First-principles data

Within PET-OMAD-S (machine-learned potential), Hf2Ge (I4/mcm) is found to have a shear modulus (Hill average) of 72.53 GPa, a Young's modulus (Hill average) of 181.5 GPa, an elastic constant C11 of 203.4 GPa, an elastic constant C12 of 73.34 GPa, an elastic constant C13 of 82.43 GPa and an elastic constant C33 of 213.1 GPa.
Within PBE, cubic SnTe is found to have a shear modulus (Hill average) of 27.58 GPa, a Young's modulus (Hill average) of 67.56 GPa, an elastic constant C11 of 116.5 GPa, an elastic constant C12 of 3.14 GPa, an elastic constant C44 of 16.25 GPa and a Poisson's ratio (Hill average) of 0.225. As measured, it has a shear modulus of 20.8 GPa (isotropic average of measured elastic constants), a Young's modulus of 51.2 GPa (ultrasonic pulse echo), a C11 of 112.5 GPa (298 K), a C12 of 2.1 GPa (298 K), a C44 of 9.7 GPa (rock salt, 293 K) and a Poisson's ratio of 0.3 (ultrasonic pulse echo).
ilmenite MgSnO₃ was studied in PBEsol, where its shear modulus (Hill average) equals 78.68 GPa, its Young's modulus (Hill average) equals 201.4 GPa, its elastic constant C11 equals 288.9 GPa, its elastic constant C12 equals 124.2 GPa, its elastic constant C13 equals 83.63 GPa and its elastic constant C33 equals 228.9 GPa.
Within PET-OMAD-S (machine-learned potential), the Cu-Sn compound Cu₃Sn (No. 221) is found to have a shear modulus (Hill average) of 34.53 GPa, a Young's modulus (Hill average) of 94.00 GPa, an elastic constant C11 of 154.1 GPa, an elastic constant C12 of 92.36 GPa, an elastic constant C44 of 37.21 GPa and a Poisson's ratio (Hill average) of 0.361. As measured, Cu3Sn (Pmmn) has a shear modulus of 41.69 GPa (293 K, from Young's modulus and Poisson's ratio measured in compression). As measured, Cu3Sn (phase not stated) has a Young's modulus of 134 GPa and a Poisson's ratio of 0.3 (296 K).
Within LDA, wurtzite HgTe (cell parameters taken from CdTe) is found to have a shear modulus (Hill average) of 13.83 GPa, a Young's modulus (Hill average) of 38.06 GPa, an elastic constant C11 of 70.77 GPa, an elastic constant C12 of 45.34 GPa, an elastic constant C13 of 36.53 GPa and an elastic constant C33 of 83.91 GPa. When unstrained HgTe (F-43m) is measured, the shear modulus is 14.6 GPa (290 K, Hill average from single-crystal stiffnesses) and the Young's modulus is 39.4 GPa (290 K, Hill average from single-crystal stiffnesses).
the Al-Ag compound Al₃Ag (No. 123) was studied in MACE-MPA-0 (machine-learned potential), where its shear modulus (Hill average) equals 21.08 GPa, its Young's modulus (Hill average) equals 58.57 GPa, its elastic constant C11 equals 120.8 GPa, its elastic constant C12 equals 73.79 GPa, its elastic constant C13 equals 69.47 GPa and its elastic constant C33 equals 126.1 GPa.
Within PBEsol, B3 ZnO (-3% uniaxial deformation along [111]) is found to have a shear modulus (Hill average) of 37.63 GPa, a Young's modulus (Hill average) of 104.3 GPa, an energy relative to the unstrained cell of 5.891 meV/atom, a uniaxial stress, positive in tension of -4.654 GPa and a Poisson's ratio (Hill average) of 0.386. Experimentally, unstrained ZnO (P63mc) has a shear modulus of 44.2 GPa and a Young's modulus of 119 GPa (ceramic, 298 K, 0.5% porosity). Experimentally, unstrained ZnO (zincite, P63mc) has a Poisson's ratio of 0.357.
elpasolite Cs₂NaYF₆ was studied in PBEsol, where its shear modulus (Hill average) equals 19.88 GPa, its Young's modulus (Hill average) equals 50.51 GPa, its elastic constant C11 equals 63.33 GPa, its elastic constant C12 equals 23.29 GPa and its elastic constant C44 equals 19.79 GPa.
Within PBEsol, AlBP₂ (No. 160) is found to have a shear modulus (Hill average) of 72.28 GPa, a Young's modulus (Hill average) of 177.3 GPa, an elastic constant C11 of 198.2 GPa, an elastic constant C12 of 48.08 GPa and an elastic constant C13 of 52.46 GPa.
Within PET-OMAD-S (machine-learned potential), AlB2-type YB2 (P6/mmm) (at 8 GPa) is found to have a shear modulus (Hill average) of 152.1 GPa, a Young's modulus (Hill average) of 355.4 GPa, an elastic constant C11 of 376.4 GPa, an elastic constant C12 of 79.55 GPa, an elastic constant C13 of 89.68 GPa and an elastic constant C33 of 339.5 GPa.
Within PET-OMAD-S (machine-learned potential), TiNiSb (F-43m) is found to have a shear modulus (Hill average) of 44.97 GPa, a Young's modulus (Hill average) of 120.6 GPa, an elastic constant C11 of 189.5 GPa, an elastic constant C12 of 95.21 GPa, an elastic constant C44 of 43.58 GPa and a Poisson's ratio (Hill average) of 0.341.
BaAuSb (barium gold antimonide) (No. 194) was studied in PET-OMAD-S (machine-learned potential), where its shear modulus (Hill average) equals 27.41 GPa, its Young's modulus (Hill average) equals 69.25 GPa, its elastic constant C11 equals 112.0 GPa, its elastic constant C12 equals 44.34 GPa, its elastic constant C13 equals 26.40 GPa and its elastic constant C33 equals 55.06 GPa.
the W-Ir-Cu compound W₂IrCu (No. 25) was studied in SevenNet-l3i5 (machine-learned potential), where its shear modulus (Hill average) equals 55.54 GPa, its Young's modulus (Hill average) equals 156.4 GPa, its Poisson's ratio (Hill average) equals 0.408, its longitudinal speed of sound in a polycrystal equals 4.507 km/s, its transverse speed of sound in a polycrystal equals 1.776 km/s and its elastic Debye temperature equals 244.6 K.
Within PBEsol, Cs₂SiF₆ (No. 225) is found to have a shear modulus (Hill average) of 7.10 GPa, a Young's modulus (Hill average) of 19.00 GPa, an elastic constant C11 of 28.78 GPa, an elastic constant C12 of 14.95 GPa and an elastic constant C44 of 7.22 GPa.
Within PET-OMAD-S (machine-learned potential), ordered Al₀.₅Ga₀.₅N (No. 166) is found to have a shear modulus (Hill average) of 159.8 GPa, a Young's modulus (Hill average) of 395.9 GPa, an elastic constant C11 of 524.3 GPa, an elastic constant C12 of 134.2 GPa, an elastic constant C13 of 96.17 GPa and an elastic constant C33 of 572.3 GPa.
Within PET-OMAD-S (machine-learned potential), B1 LiH is found to have a shear modulus (Hill average) of 37.62 GPa, a Young's modulus (Hill average) of 84.56 GPa, an elastic constant C11 of 87.14 GPa, an elastic constant C12 of 12.63 GPa, an elastic constant C44 of 37.86 GPa and a Poisson's ratio (Hill average) of 0.124. In the lab, it shows a shear modulus of 35 GPa (polycrystal, 298 K, 7Li isotope, ultrasound), a Young's modulus of 79.3 GPa (polycrystal, 298 K, 7Li isotope, Voigt average of single-crystal constants, ultrasound), a C11 of 63.6 GPa (single crystal, ultrasonic sound velocity), a C12 of 15.4 GPa (single crystal, 298 K, 7Li isotope, adiabatic), a C44 of 42.4 GPa (single crystal, ultrasonic sound velocity) and a Poisson's ratio of 0.08 (polycrystal, 298 K, 7Li isotope, ultrasound).